Computed values

RuNa3F7 (Cm) / PBEsol / lowest zone-centre optic mode frequency (negative when imaginary): 45.01 cm⁻¹
Al3Ga4N2As5 (R3m) / PET-OMAD-S (machine-learned potential) / lowest zone-centre optic mode frequency (negative when imaginary): 35.19 cm⁻¹
AuPdTaMg (P4mm) / PET-OMat-S (machine-learned potential) / lowest zone-centre optic mode frequency (negative when imaginary): 79.25 cm⁻¹
SnSb2O6 (P-31m) / PBEsol / lowest zone-centre optic mode frequency (negative when imaginary): 79.25 cm⁻¹ / average electronic part of the relative permittivity: 5.338 / orientationally averaged refractive index in the long-wavelength limit: 2.310
Rh4CoCaP2 (Immm) / PBEsol / lowest zone-centre optic mode frequency (negative when imaginary): 105.0 cm⁻¹
molybdenum diphosphide (Pa-3) / MACE-MPA-0 (machine-learned potential) / lowest zone-centre optic mode frequency (negative when imaginary): -154.7 cm⁻¹
IrTa4 (I4/m) / PBEsol / lowest zone-centre optic mode frequency (negative when imaginary): 106.5 cm⁻¹
CoNiP (P4/nmm) / PBEsol / lowest zone-centre optic mode frequency (negative when imaginary): 114.4 cm⁻¹
Zn3MgCsAs3 (Pmm2) / PET-MAD-S 1.6 (machine-learned potential) / lowest zone-centre optic mode frequency (negative when imaginary): 47.00 cm⁻¹
NiKBaF6 (P312) / MACE-MPA-0 (machine-learned potential) / lowest zone-centre optic mode frequency (negative when imaginary): -66.86 cm⁻¹
rosiaite-type lead metaantimonate, +1.5% uniaxial strain along [1-100], other dimensions held / PBEsol / lowest zone-centre optic mode frequency (negative when imaginary): 68.59 cm⁻¹ / average electronic part of the relative permittivity: 4.545 / orientationally averaged refractive index in the long-wavelength limit: 2.132; vs experiment: unstrained PbSb2O6 (P-31m): refractive index = 2.092 (at 589 nm, in the basal plane, immersion in Cargille liquids)
Hf2PbSr3O9 (P-3m1) / MACE-MPA-0 (machine-learned potential) / lowest zone-centre optic mode frequency (negative when imaginary): -142.5 cm⁻¹